| formula | space group | system | method | remark | result | experiment |
|---|---|---|---|---|---|---|
| HfSiC2 | R3m | neutral C interstitial, under +2.25% of biaxial strain in the (0001) plane (on the ordered crystal's own axes), 28-atom cell | HSE06@PBE | doubtful | calculated widest gap near the Fermi level 0.704 eV | - |
| GeSSnTe | No. 160 | V_{Te}⁰ center, 28-site supercell | TASK | - | calculated widest gap near the Fermi level 0.463 eV; calculated gap between filled and empty levels 0.000 eV | - |
| GaInSe₂ | No. 186 | - | HSE06@PBE | - | calculated widest gap near the Fermi level 1.065 eV; calculated gap between filled and empty levels 1.065 eV | - |
| MoSe₄W | No. 187 | V_{Se}⁰ center (next to 3 W), -1.6% biaxial strain in the (0001) plane, 24-atom supercell | GFN1-xTB (tight binding) | - | calculated widest gap near the Fermi level 0.251 eV; calculated gap between filled and empty levels 0.251 eV | Mo0.5W0.5Se2 (monolayer, P63/mmc): optical gap 1.63 eV (monolayer, 12 K, photoluminescence) |
| Bi₂S₃Sb₂Te₃ | No. 8 | V_{Bi}⁰ center (next to 4 S and 1 Te), 30-site supercell | revPBE+D3 | - | calculated widest gap near the Fermi level 0.606 eV; calculated gap between filled and empty levels 0.000 eV | - |
| GaAl3O6 | R3 | - | DFT-LDA | - | calculated widest gap near the Fermi level 4.766 eV; calculated gap between filled and empty levels 4.766 eV | GaAl3O6 (alloy, R-3c): band gap 7.88 eV (film, XPS energy-loss onset) |
| hafnium trisulphide | No. 11 | Ta_{Hf} center, doped at 1 in 8, biaxially strained by +1.5% in the (001) plane | HSE06 hybrid DFT | - | calculated widest gap near the Fermi level 1.147 eV; calculated gap between filled and empty levels 0.522 eV; net spin moment of the cell 0.999 μB; largest spin moment on one atom 0.560 μB | undoped HfS3 (P21/m): band gap 1.95 eV |
| yttrium oxide chloride | No. 129 | V_{Y}⁰ center, 24-site supercell | DFT (PBEsol) | - | calculated widest gap near the Fermi level 4.280 eV; calculated gap between filled and empty levels 0.000 eV | - |